Formula & Symmetry & Case & Theory & Result & experimental value \\
\hline
cubic IrLa & Fm$\bar{3}$m & - & PBE & formation energy from the elements -0.45 eV atom⁻¹ & - \\
cubic TlI (thallium monoiodide) & Fd$\bar{3}$m & - & r²SCAN+rVV10 & calculated bandgap energy 1.15 eV & TlI (Cmcm): band gap 2.8 eV \\
rhombohedral B$_2$F$_7$Tl & R$\bar{3}$m & - & r²SCAN0 & calculated direct gap E$_g$^dir 8.80 eV; calculated band gap including spin-orbit coupling 8.32 eV; mass density 3.90 g cm⁻³; E$_{compound}$ − E$_{competing}$ phases 29 meV atom⁻¹ & - \\
tetragonal MnO$_4$Sb & I4$_1$md & - & r²SCAN+rVV10 & mass density 6.10 g cm⁻³; E$_{compound}$ − E$_{competing}$ phases -21 meV atom⁻¹ & - \\
cubic NaO$_3$Os & Im$\bar{3}$ & - & r²SCAN & net magnetization 0.00 μ_B/atom & - \\
trigonal Cl$_2$Gd$_2$Ge & P$\bar{3}$m1 & - & r²SCAN+rVV10 & mass density 5.67 g cm⁻³; E$_{compound}$ − E$_{competing}$ phases -29 meV atom⁻¹; atomization energy per atom 4.96 eV atom⁻¹ & - \\
rhombohedral Cu$_3$Mn$_3$O$_8$ & R$\bar{3}$m & - & r²SCAN & formation energy from the elements -1.51 eV atom⁻¹ & - \\
orthorhombic AuCsSe$_3$Zn$_2$ & P222$_1$ & - & r²SCAN & net magnetization 0.00 μ_B/atom & - \\
monoclinic CuFe$_2$KS$_4$ & P2 & - & r²SCAN & mean atomic volume 23.8 Å³/atom & - \\
hexagonal Cl$_2$LiY & P6$_3$/mmc & spin polarization neglected & r²SCAN & bulk modulus K 45 GPa & - \\
SrAg2O4 & I41/a & - & PBEsol & mean atomic volume 13.5 Å³/atom & - \\
Cr3VO8 & Immm & - & r²SCAN+U & mean atomic volume 9.6 Å³/atom & - \\
rhombohedral CdNiO$_6$Te & R3 & - & r²SCAN+U & formation energy from the elements -1.10 eV atom⁻¹ & - \\
monoclinic Hg$_3$Se$_4$Tl$_2$ & C2/c & - & r²SCAN+rVV10 & net magnetization 0.00 μ_B/atom & - \\
monoclinic MnO$_6$TbW & P2$_1$/c & - & r²SCAN+U & mass density 7.78 g cm⁻³; E$_{compound}$ − E$_{competing}$ phases 44 meV atom⁻¹ & - \\
orthorhombic LaMoO$_6$Y & Aea2 & - & r²SCAN+rVV10 & net magnetization 0.00 μ_B/atom & - \\
Li10Be2O7 & C2 & - & PBE & formation energy from the elements -1.98 eV atom⁻¹ & - \\
KBeSbF6 & P21 & - & r²SCAN & mean atomic volume 15.8 Å³/atom & - \\
tetragonal Ce$_3$Mn$_2$N$_6$ & I4/mmm & - & r²SCAN & calculated bandgap energy 0.00 eV & - \\
Sc2AlTe2Br5 & C2/m & - & r²SCAN+D4 & net magnetization 0.00 μ_B/atom & - \\
LiEuS2 & R-3m & - & r²SCAN & mass density 4.32 g cm⁻³; E$_{compound}$ − E$_{competing}$ phases 82 meV atom⁻¹; atomization energy per atom 4.19 eV atom⁻¹; N(E$_F$) 0.59 per eV per atom & - \\
La3Al4 & Immm & - & r²SCAN & mean atomic volume 28.2 Å³/atom & - \\
βII-lithium cobalt orthosilicate & - & - & r²SCAN & mean atomic volume 10.1 Å³/atom & - \\
hexagonal B$_4$MgTa & P6/mmm & - & PBE & formation energy from the elements -0.46 eV atom⁻¹ & - \\
HgIn2GeTe4 & I-42m & - & r²SCAN+rVV10 & mass density 6.96 g cm⁻³; atomization energy per atom 2.66 eV atom⁻¹; N(E$_F$) 0.146 per eV per atom & - \\
triclinic F$_4$MnNa & P$\bar{1}$ & - & PBE & mean atomic volume 14.4 Å³/atom & F4MnNa (P21/c): volume 12.81 Å³/atom (diffraction) \\
orthorhombic B$_2$CaOs$_2$ & Fddd & spin polarization neglected & PBE & formation energy from the elements -0.23 eV atom⁻¹ & - \\
monoclinic HfO$_6$S$_2$ & P2$_1$/c & - & HSE06 & calculated direct gap E$_g$^dir 5.48 eV & - \\
rhombohedral Mg$_3$O$_6$Se & R3 & - & HSE06 & calculated direct gap E$_g$^dir 4.76 eV & - \\
hexagonal CaRh$_2$Zn$_3$ & P6/mmm & - & r²SCAN & shear modulus G 45 GPa; Young's modulus (Y) 120 GPa & - \\
tetragonal CLi$_4$Mn$_2$N$_4$ & I4/mmm & - & r²SCAN & mass density 2.91 g cm⁻³; E$_{compound}$ − E$_{competing}$ phases 34 meV atom⁻¹; atomization energy per atom 4.23 eV atom⁻¹ & - \\
monoclinic B$_2$N$_9$U$_9$ & C2/m & - & r²SCAN & mass density 13.66 g cm⁻³; E$_{compound}$ − E$_{competing}$ phases 10 meV atom⁻¹; atomization energy per atom 6.65 eV atom⁻¹; N(E$_F$) 0.58 per eV per atom & - \\